* SnGeS2 (P4/mmm): DFT-LDA formation energy -0.4 eV/atom
* tetragonal Zr2Al (I4/mcm, no. 140): DFT-LDA (remark: doubtful: it includes the strain energy of another functional's geometry) formation energy -0.3 eV/atom
* hexagonal HfNbB4 (P6/mmm, no. 191): LAK formation energy -0.9 eV/atom
* trigonal CuCl2 (P-3m1, no. 164): MACE-MPA-0 (machine-learned potential) (remark: doubtful: it includes the strain energy of another functional's geometry) formation energy -0.5 eV/atom [experimental value: CuCl2 (C2/m): formation enthalpy -220.1 kJ/mol (298 K)]
* HfAlN (Pmn21): GGA-PBE (remark: doubtful: it includes the strain energy of another functional's geometry) formation energy -0.7 eV/atom
* trigonal In2GaPAs2 (P3m1, no. 156): PET-OMat-S (machine-learned potential) formation energy -0.3 eV/atom
* NaLaZr2O6 (Amm2): r²SCAN (remark: doubtful) formation energy -3.5 eV/atom
* rhombohedral LaInNi2O6 (R3, no. 146): r²SCAN (remark: doubtful: it includes the strain energy of another functional's geometry) formation energy -1.9 eV/atom
* cubic Sn3C5 (P-43m, no. 215): PET-OMat-S (machine-learned potential) formation energy 1.1 eV/atom
* rhombohedral SnSi3C2Ge2 (R3m, no. 160): rev-vdW-DF2 formation energy 0.2 eV/atom
* monoclinic TaVNb2S10 (Cm, no. 8): BLYP formation energy -0.8 eV/atom
* orthorhombic ScTaO4 (Cmc21, no. 36): revPBE (remark: doubtful: it includes the strain energy of another functional's geometry) formation energy -2.9 eV/atom
* orthorhombic HgGa2As2 (Cmmm, no. 65): r²SCAN formation energy 0.1 eV/atom
* monoclinic B6N5P (Cm, no. 8): DFT-LDA formation energy -1.1 eV/atom
* rhombohedral SrSc2ZrO6 (R32, no. 155): MACE-MPA-0 (machine-learned potential) formation energy -3.3 eV/atom
* MnAg2Sn (Fm-3m): MACE-MPA-0 (machine-learned potential) formation energy 0.1 eV/atom
* tetragonal Pt2NCl (P42, no. 77): GGA-PBE formation energy 0.4 eV/atom
* trigonal SnSi7C8 (P3m1, no. 156): GGA-PBE (remark: doubtful: it includes the strain energy of another functional's geometry) formation energy 0.0 eV/atom
* hexagonal MoNbTe4 (P-6m2, no. 187): r²SCAN+rVV10 (remark: doubtful: it includes the strain energy of another functional's geometry) formation energy -0.4 eV/atom
* ZrTiO4 (Pnc2): GGA-PBEsol formation energy -3.3 eV/atom [experimental value: ZrTiO4 (alloy, Pbcn): formation enthalpy -2024 kJ/mol, or -3.496 eV/atom (298.15 K, oxide-melt solution calorimetry)]
* monoclinic Al4PAsSb2 (Pm, no. 6): PBEsol+D3(BJ) (remark: doubtful: it includes the strain energy of another functional's geometry) formation energy -0.2 eV/atom
* tetragonal RuCoSi2 (P4/mmm, no. 123): GGA-PBE formation energy -0.5 eV/atom
* trigonal Al4As3Bi (P3m1, no. 156): SevenNet-l3i5+D3(BJ) (machine-learned potential) formation energy -0.2 eV/atom
* NaCuH2O2 (Pccm): PBE+D3(BJ) (remark: doubtful: it relaxed to a cell whose proportions differ from the given one's by over 8%) formation energy -0.9 eV/atom
* monoclinic AgCu4NiSn2 (Pm, no. 6): GGA-PBEsol formation energy 0.0 eV/atom
* Ti5C2N3 (R-3m): GGA-PBEsol formation energy -1.6 eV/atom
* hexagonal Li6MgO4 (P63mc, no. 186): MACE-MPA-0 (machine-learned potential) formation energy -1.9 eV/atom
* monoclinic Bi4O3S3 (P2/m, no. 10): SCAN (remark: doubtful: it includes the strain energy of another functional's geometry) formation energy -0.5 eV/atom
* Sn3S2Se (P-3m1): r²SCAN formation energy -0.4 eV/atom
* tetragonal MgMnTe2 (P-4m2, no. 115): PET-OMat-S (machine-learned potential) formation energy -0.5 eV/atom
* trigonal HfZr (P-3m1, no. 164): r²SCAN (remark: doubtful: it includes the strain energy of another functional's geometry) formation energy 0.0 eV/atom
* tetragonal Pb2ZnTe3 (I4/mmm, no. 139): TPSS (remark: doubtful: it includes the strain energy of another functional's geometry) formation energy -0.3 eV/atom